Simulation summary

C3H5N3O8 in Cmc21 (at 8 GPa) was studied in MACE-MPA-0+D3(BJ) (machine-learned potential) (remark: without LO-TO splitting), where its ω_max(Γ) equals 3210 cm-1.
rhombohedral Cu3Mo3Ru2 in R32 was studied in HSE06, where its single-crystal elastic constant C33 equals 307.4 GPa, its single-crystal elastic constant C44 equals 67.71 GPa, its Poisson's ratio (Voigt–Reuss–Hill average) equals 0.338, its longitudinal sound velocity vl (polycrystalline) equals 5.646 km/s, its transverse acoustic velocity vT in polycrystalline form equals 2.794 km/s and its θD from elastic constants equals 389.3 K.
tetragonal CoPt2Sc3 in P4/mmm ((001) in-plane biaxial strain of +1.5%, no out-of-plane cell relaxation) was studied in PBEsol (remark: doubtful), where its magnetic moment per atom equals 0.07 μB/atom.
trigonal Al4AsB2N5 in P3m1 was studied in M06-SX, where its computed bandgap equals 0.00 eV.
Within HSE06+D3, triclinic C8H8ClNO6 in P-1 is found to have an average electron effective mass of 2.89 m_e.
Within vdW-DF-cx, orthorhombic InPtSr in Pnma is found to have a computed bandgap of 0.00 eV.
tetragonal AgInTe2 in I-42d ((100) plane strained biaxially by +1%) was studied in HSE06, where its c equals 12.96 Å, its mass per unit volume equals 5.762 g cm⁻³, its nearest-neighbor distance averaged over all atoms equals 2.817 Å, its shortest Te–neighbor distance in the first coordination shell equals 2.817 Å, its longest Te bond length in the first coordination shell equals 2.819 Å and its relative change in the (100) interplanar spacing equals -1.290 %. Experimentally, unstrained AgInTe2 (chalcopyrite, I-42d) has a density of 6.12 g/cm³ (X-ray). Experimentally, unstrained AgInTe2 (I-42d) has a = 6.467, c = 12.633 Å (diffraction).
cubic AgGaIrZn in F-43m (in the IrRhZnGa lattice) was studied in PBEsol, where its DOS within ~0.2 eV of EF equals 0.359 states/eV per atom, its Fermi velocity averaged over the Fermi surface equals 8.519 10⁵ m/s, its Voigt–Reuss–Hill shear modulus equals 46.83 GPa, its Hill-averaged Young's modulus equals 132.3 GPa, its single-crystal elastic constant C11 equals 264.8 GPa and its single-crystal elastic constant C12 equals 246.6 GPa.